BEEF-vdW run on Rh4Co5Ni [P-6m2], +1% uniaxial strain along [11-20] finished: near-Fermi-level density of states (DOS, window half-width ≈ 0.2 eV) = 1.263 states/eV per atom, spin polarisation near the Fermi level = -14.10 %, max. atomic spin moment m_s = 1.783 μ_B
DFT-r2SCAN run on Sr2La2NiW2O12 [R-3m], at 10 GPa finished: relative change in volume ΔV/V_0 = -6.180 %
DFT-HSE06 run on MgSe2 [Pnnm] finished: computed smallest direct gap = 2.257 eV
PBEsol+SOC run on Co2Pt5Ni3 [C2/m] finished: total magnetic moment per atom = 0.75 μB/atom
DFT-PBEsol run on Pd5ZnBi [P4/mmm], +3% equibiaxial strain in (001), other strain components zero (remark: doubtful) finished: near-Fermi-level density of states (DOS, window half-width ≈ 0.2 eV) = 0.631 states/eV per atom
rVV10 run on FeOCl [P2/c] finished: volume per atom = 16.2 Å3/atom [expt.: FeOCl (Pmmn): volume = 16.47 Å³/atom (diffraction)]
DFT-r2SCAN run on MnCoAl2 [P4/mmm], at the lattice parameters of MnCoZn2 (remark: doubtful) finished: orbital magnetic moment of the most magnetic element = 0.010 μ_B
DFT-HSE06 run on ZrTa3C3Si [R3m] finished: computed energy band gap = 0.00 eV
DFT-r2SCAN run on Sc4Ru [R-3m] finished: ρ = 4.456 g/cm3, average nearest-neighbor distance = 2.694 angstrom, cell length a = 4.936 angstrom, c = 14.88 angstrom, avg. 1NN shell distance (Sc site) = 3.124 angstrom
rVV10 run on carbon disulfide (CS2) [P63/mmc], under an applied pressure of 1.5 GPa finished: near-Fermi-level density of states (DOS, window half-width ≈ 0.2 eV) = 0.701 states/eV per atom, enthalpy difference with respect to the Pnma structure = 1415 meV/atom
HSE06+D3 run on Sn6H16O4P2 [P-1], -0.75% (100) biaxial strain finished: cell length a = 5.741 angstrom, b lattice parameter = 7.473 angstrom, c = 11.32 angstrom, ρ = 3.119 g/cm3, average nearest-neighbor distance = 1.557 angstrom, minimum first-shell distance around Sn = 1.696 angstrom
DFT-PBEsol run on Fe6GaGe2 [P-62m] finished: lowest zone-center optical phonon frequency (negative if imaginary) = 37.63 1/cm
DFT-r2SCAN run on Ga4NbO8 [C2/m] finished: formation energy from the elements = -2.26 eV/atom
r2SCAN+D3(BJ)-ATM run on C4H6N2Te4 [P-1], at 1 GPa finished: volume per atom = 15.3 Å3/atom
DFT-PBEsol run on LaGa6Al [P4/mmm], [110] axis strained by +3%, remaining dimensions unchanged (remark: doubtful) finished: near-Fermi-level density of states (DOS, window half-width ≈ 0.2 eV) = 0.384 states/eV per atom, total energy per atom referenced to zero strain = 3.951 meV/atom
DFT-PBEsol run on PtCu6 [R-3] finished: single-crystal elastic constant C33 = 304.5 GPa, single-crystal elastic constant C44 = 47.66 GPa, isotropic Poisson ratio (VRH) = 0.359, isotropic aggregate V_P = 4.765 km s⁻¹, transverse wave speed c_T in a polycrystalline solid = 2.236 km s⁻¹, elastic-constant Debye temperature T_D = 327.8 K
DFT-HSE06 run on Nb2CoAl4 [Cm] finished: near-Fermi-level density of states (DOS, window half-width ≈ 0.2 eV) = 0.228 states/eV per atom, spin polarisation near the Fermi level = 11.43 %, max. atomic spin moment m_s = 1.862 μ_B
DFT-PBEsol run on Cu2CdSnS3Se [Cm], Cm order with 50% unlike pairs finished: volume per atom = 21.7 Å3/atom
DFT-r2SCAN run on VPdAu [Pmmm], -1% strain applied along the [001] axis finished: volume per atom = 14.9 Å3/atom
MS-B86bl run on CaRh2Sn7 [I4/mmm] finished: near-Fermi-level density of states (DOS, window half-width ≈ 0.2 eV) = 0.422 states/eV per atom
DFT-HSE06 run on Cs4CrS4 [I-42m] finished: computed energy band gap = 2.34 eV
DFT-HSE06 run on Sc2GeO4 [Fd-3m] finished: computed energy band gap = 3.30 eV
PET-MAD-S 1.6 (machine-learned potential) run on NiCo2S4 [Fd-3m], -2% biaxial strain in the (001) plane finished: total energy per atom referenced to zero strain = 8.437 meV/atom, average of the two in-plane principal stresses (tension taken as positive) = -4.898 GPa
DFT-PBEsol run on BaCaIr3Rh [R-3m] finished: volume per atom = 18.6 Å3/atom